With HSE06+D3, we obtain for stibnite S₃Sb₂ [Pnma] ([001] axis strained uniaxially by -1%) a longest distance from Sb to its first shell of neighbours of 2.827 Å and a mean transverse strain of 0.252 %. With DFT-r2SCAN, we obtain for rhombohedral KH₃N₃C₃O₃Cl [R3m] a lowest optical phonon at the zone centre (negative if imaginary) of 35.42 cm⁻¹, a mean electronic relative permittivity of 2.138, a long-wavelength refractive index (mean over directions) of 1.462 and a birefringence (extraordinary less ordinary index) of -0.192. Calculations on rhombohedral Br₂IRb [R3̄m] with DFT (LDA) yield a mean electron mass of 0.87 m_e. With DFT-PBEsol, we obtain for cubic MnNi₃S₄ [P4̄3m] a volume of 16.3 Å³/atom. Calculations on Ca3MgPNI2 [Pm] with DFT-r2SCAN (remark: without LO-TO splitting) yield a top optical phonon of 447 cm-1. Calculations on monoclinic AgCuN₂O₂Si₂ [Pm] with DFT-r2SCAN (remark: without LO-TO splitting) yield a top optical phonon of 1157 cm-1. Calculations on ScB2 [P6/mmm] (on the lattice of AlB2) with PET-OMAD-S (machine-learned potential) yield an elastic constant C44 of 279.3 GPa, a Poisson's ratio (Hill average) of 0.166, a longitudinal speed of sound in a polycrystal of 12.25 km/s, a transverse speed of sound in a polycrystal of 7.751 km/s and an elastic Debye temperature of 1246 K. Experimentally, unstrained ScB2 (AlB2 type, P6/mmm) has a Debye temperature of 790 K (calorimetric, corrected value from low-temperature heat capacity). With optB88-vdW, we obtain for A15 InNb₃ a computed band gap of 0.00 eV. When InNb3 (Pm-3n) is measured, the band gap is 0 eV (a metal, no gap). With CAM-B3LYP, we obtain for CdSe [I4/m] a lowest optical phonon at the zone centre (negative if imaginary) of 33.29 cm⁻¹. With DFT-PBEsol, we obtain for YRhTe [F-43m] a hole mass (harmonic mean over directions) of 0.150 m_e, a shear modulus (Hill average) of 50.89 GPa, a Young's modulus (Hill average) of 132.4 GPa, an elastic constant C11 of 184.5 GPa and an elastic constant C12 of 74.39 GPa. Calculations on tetragonal CrNb₃ [P4/mmm] with DFT-PBEsol yield a lowest optical phonon at the zone centre (negative if imaginary) of 117.3 cm⁻¹. With DFT-r2SCAN, we obtain for tetragonal AuCuPdSn [I4̄m2] a resistivity times mean free path, ρλ (in the basal plane) of 9.150 10⁻¹⁶ Ω m² and a resistivity times mean free path, ρλ (along c) of 7.946 10⁻¹⁶ Ω m². Calculations on rhombohedral BaCrF₆ [R3̄m] (+1% (0001) biaxial strain, out-of-plane dimension fixed) with DFT-PBEsol yield a net moment of 0.25 μB/atom. Calculations on Rb2HgSe [Fm-3m] with mTASK yield a mean electron mass of 0.47 m_e. With vdW-DF-cx, we obtain for Ba2Cu2SSe2 [C2/m] a mean electron mass of 0.31 m_e. Calculations on monoclinic Cl₆HgPt [C2/m] with r2SCAN+D3(BJ) yield an energy of formation of -0.69 eV/atom.